NaClO3 (P213): theory against experiment

Transverse speed of sound. Calculations give 2.49 km/s with r2SCAN. Measurements give 2.358 km/s (cubic, 298 K, Hill average of single-crystal constants, ultrasonic pulse) and 2.337 km/s (cubic, 298 K, Hill average of single-crystal constants, resonance).

Longitudinal speed of sound. Calculations give 4.51 km/s with r2SCAN. In the lab it is 4.209 km/s (cubic, 298 K, Hill average of single-crystal constants, resonance) and 4.29 km/s (298 K).

C44. Calculations give 12.7 GPa with B3LYP, 12.3 GPa with PBE0, 13 GPa with optB86b-vdW, 9.4 GPa with revPBE, 12.8 GPa with r2SCAN, 14.6 GPa with LDA, 13.5 GPa with rVV10, 11.1 GPa with PBE, 9.5 GPa with RPBE, 14.1 GPa with SCAN, 13.5 GPa with vdW-DF3-opt2, 13 GPa with HSEsol, 12.3 GPa with HSE06 and 11.8 GPa with PBEsol. In the lab it is 11.8 GPa (cubic, single crystal).

Highest zone-center phonon (calculated without LO-TO splitting). Calculations give 992 cm⁻¹ with r2SCAN and 943.2 cm⁻¹ with PBEsol. In the lab it is 984 cm⁻¹ (Raman).

Lattice constant a. Calculations give 6.488 Å with r²SCAN+D3, 6.5 Å with HSE06+D3, 6.62 Å with HSE06, 6.543 Å with rVV10, 6.577 Å with PBEsol, 6.618 Å with PBE0, 6.546 Å with optB88-vdW, 6.539 Å with r2SCAN, 6.585 Å with PBE+D3, 6.693 Å with AM05, 6.629 Å with revPBE+D3, 6.707 Å with PBE, 6.635 Å with vdW-DF2 and 6.375 Å with LDA. In the lab it is 6.58 Å (G0_1 (NaClO3 type), diffraction), 6.55 Å (NaClO3 type), 6.568 Å (298 K) and 6.583 Å (cubic).

C12. Calculations give 15.2 GPa with HSEsol, 13.8 GPa with PBE0, 13 GPa with PBE, 14 GPa with HSE06, 12.5 GPa with BLYP, 15.7 GPa with PBE+D3, 21.3 GPa with LDA, 17.1 GPa with optB88-vdW, 16.5 GPa with r2SCAN, 16.8 GPa with r²SCAN0, 17 GPa with r²SCANh, 14.2 GPa with PBEsol, 15.5 GPa with rev-vdW-DF2 and 16.7 GPa with MS2. Experiment gives 14.1 GPa (single crystal, 293 K, ultrasonic), 21.6 GPa (77 K, ultrasonic pulse superposition), 14.2 GPa (cubic, single crystal, 298 K) and 13.9 GPa (single crystal, 299 K).

Density. Calculations give 2.511 g/cm³ with PBEsol, 2.437 g/cm³ with HSE06, 2.53 g/cm³ with r2SCAN and 2.34 g/cm³ with PBE. Measurements give 2.5 g/cm³ (cubic) and 2.49 g/cm³ (single crystal, 293 K).

Shear modulus. Calculations give 15.7 GPa with r2SCAN, 13.8 GPa with BEEF-vdW, 14 GPa with vdW-DF-cx, 12.4 GPa with PBE, 16.5 GPa with optB88-vdW, 18 GPa with LDA, 16.4 GPa with vdW-DF3-opt2, 14 GPa with HSE06, 16.6 GPa with r²SCAN0, 14.9 GPa with PBE+D3, 14.2 GPa with revPBE+D3, 16.6 GPa with HSE06+D3, 14 GPa with PBE0 and 13.9 GPa with PBEsol. Experiment gives 13.8 GPa (cubic, 298 K, Hill average of single-crystal constants, ultrasonic pulse).

Formation energy. Calculations give -0.636 eV/atom with HSE06, -0.661 eV/atom with PET-OMat (a learned potential that was trained on PBE), at its own relaxed structure and not DFT's, -0.765 eV/atom with LAK, -0.763 eV/atom with PBEsol, -0.758 eV/atom with vdW-DF-cx, -0.995 eV/atom with LDA, -0.709 eV/atom with HSEsol, -0.735 eV/atom with r2SCAN, -0.75 eV/atom with SCAN, -0.66 eV/atom with PBE, -0.608 eV/atom with MACE-MPA-0 (a learned potential that was trained on PBE), at its own relaxed structure and not DFT's, -0.602 eV/atom with B3LYP, -0.628 eV/atom with PBE0 and -0.67 eV/atom with BEEF-vdW. Measurements give -365.77 kJ/mol, or -0.75819 eV/atom (formation enthalpy, 298 K) and -365.8 kJ/mol, or -0.7583 eV/atom (formation enthalpy, cubic).

Electronic dielectric constant. Calculations give 2.2 with PBE0, 2.32 with r2SCAN, 2.26 with HSE06+D3, 2.28 with r²SCANh, 2.42 with PBEsol, 2.2 with HSE06, 2.33 with PBE, 2.36 with r²SCAN, on the r²SCAN+rVV10 structure, 2.34 with r²SCAN, on the r²SCAN+D4 structure, 2.22 with r²SCAN0, 2.32 with BLYP, 2.56 with LDA, 2.26 with HSEsol and 2.58 with r²SCAN shifted to the HSE06 gap. In the lab it is 2.26 (square of refractive index, labelled sodium D line).